Simulation summary

When CaLa4Si3O13 (P63) is calculated with DFT-r2SCAN, the modulus of rigidity (G) is 54 GPa and the elastic modulus is 142 GPa.
When tetragonal Ga1 Rb1 Te2 (No. 140) is calculated with r²SCAN+rVV10, the modulus of rigidity (G) is 14 GPa and the elastic modulus is 35 GPa.
When Ti5C4O (R-3m) is calculated with DFT-r2SCAN, the modulus of rigidity (G) is 171 GPa and the elastic modulus is 417 GPa.
When monoclinic Li1 Ni1 O6 Pt2 (No. 12) is calculated with DFT-r2SCAN, the modulus of rigidity (G) is 41 GPa and the elastic modulus is 103 GPa.
When triclinic Ag2 Au2 Pd1 (No. 2) is calculated with DFT-r2SCAN, the modulus of rigidity (G) is 36 GPa and the elastic modulus is 98 GPa.
We ran r²SCAN+rVV10 on hexagonal Li1 Rh1 (No. 187) and found that its modulus of rigidity (G) is 50 GPa and its elastic modulus is 131 GPa.
When rhombohedral Au7 Ba12 Mg1 (No. 148) is calculated with DFT-r2SCAN, the modulus of rigidity (G) is 7 GPa and the elastic modulus is 19 GPa.
We ran r²SCAN+rVV10 on orthorhombic Cs1 Cu1 O1 (No. 63) and found that its modulus of rigidity (G) is 8 GPa and its elastic modulus is 21 GPa.
When cubic Cu2 O1 Zr4 (No. 227) is calculated with DFT-r2SCAN, the modulus of rigidity (G) is 64 GPa and the elastic modulus is 168 GPa.
When orthorhombic Ge1 Ni1 Zr1 (No. 62) is calculated with DFT-r2SCAN, the modulus of rigidity (G) is 90 GPa and the elastic modulus is 228 GPa.
When monoclinic Al1 Mg1 O4 Sc1 (No. 10) is calculated with r²SCAN+rVV10, the modulus of rigidity (G) is 88 GPa and the elastic modulus is 227 GPa.
We ran DFT-r2SCAN on orthorhombic Nb3 Pd1 (No. 65) and found that its modulus of rigidity (G) is 60 GPa and its elastic modulus is 163 GPa.
When monoclinic Ag8 Cd4 Hf1 Se8 Si3 Te8 (No. 5) is calculated with r²SCAN+rVV10, the modulus of rigidity (G) is 12 GPa and the elastic modulus is 33 GPa.
We ran r²SCAN+rVV10 on orthorhombic Ba1 S3 (No. 18) and found that its modulus of rigidity (G) is 21 GPa and its elastic modulus is 53 GPa.
We ran DFT-r2SCAN on rhombohedral Fe1 Li24 Nb7 O32 (No. 160) and found that its modulus of rigidity (G) is 65 GPa and its elastic modulus is 161 GPa.
When orthorhombic As2 Rb2 Zr1 (No. 72) is calculated with DFT-r2SCAN, the modulus of rigidity (G) is 8 GPa and the elastic modulus is 20 GPa.
We ran DFT-r2SCAN on orthorhombic Cu1 S3 Sr1 Y1 (No. 62) and found that its modulus of rigidity (G) is 34 GPa and its elastic modulus is 86 GPa.
When orthorhombic Gd2 O4 Sr1 (No. 62) is calculated with DFT-r2SCAN, the modulus of rigidity (G) is 61 GPa and the elastic modulus is 153 GPa.
When rhombohedral Cu17 Sn2 (No. 166) is calculated with r²SCAN+rVV10, the modulus of rigidity (G) is 31 GPa and the elastic modulus is 87 GPa.
We ran r²SCAN+rVV10 on orthorhombic F12 Ge1 S2 (No. 58) and found that its modulus of rigidity (G) is 6 GPa and its elastic modulus is 16 GPa.
We ran r²SCAN+rVV10 on Sc4ZrO (C2/m) and found that its modulus of rigidity (G) is 38 GPa and its elastic modulus is 99 GPa.
We ran DFT-r2SCAN on Sr3AgSn2 (Pnma) and found that its modulus of rigidity (G) is 12 GPa and its elastic modulus is 31 GPa.
We ran r²SCAN+rVV10 on Ni3Bi2S2 (C2/m) and found that its modulus of rigidity (G) is 21 GPa and its elastic modulus is 58 GPa.
We ran DFT-r2SCAN on Pr2Tb3Si4 (Pnma) and found that its modulus of rigidity (G) is 44 GPa and its elastic modulus is 110 GPa.
When AgTi2(PO4)3 (R-3c) is calculated with DFT-r2SCAN, the modulus of rigidity (G) is 58 GPa and the elastic modulus is 152 GPa.
We ran DFT-r2SCAN on tetragonal Al4 Co1 Fe3 (No. 123) and found that its modulus of rigidity (G) is 99 GPa and its elastic modulus is 243 GPa.
When monoclinic Au4 Sn1 (No. 12) is calculated with r²SCAN+rVV10, the modulus of rigidity (G) is 13 GPa and the elastic modulus is 37 GPa.
We ran DFT-PBEsol on tetragonal Co1 Li1 Sn4 (No. 140) and found that its modulus of rigidity (G) is 45 GPa and its elastic modulus is 112 GPa.
We ran DFT-r2SCAN on Li2CoO2 (P-3m1) and found that its modulus of rigidity (G) is 55 GPa and its elastic modulus is 143 GPa.
In the lab, Bi2Te3 (R-3m) shows a shear modulus of 18 GPa (polycrystal, 300 K, resonant ultrasound) and a Young's modulus of 47 GPa (polycrystal, 300 K, resonant ultrasound). When rhombohedral Bi2Te3 (No. 166) is calculated with DFT-r2SCAN, the modulus of rigidity (G) is 13 GPa and the elastic modulus is 32 GPa.
When trigonal Eu1 Sb2 Zn2 (No. 164) is calculated with r²SCAN+rVV10, the modulus of rigidity (G) is 20 GPa and the elastic modulus is 54 GPa.
We ran DFT-r2SCAN on tetragonal Cu2 Ta1 Ti1 (No. 129) and found that its modulus of rigidity (G) is 52 GPa and its elastic modulus is 140 GPa.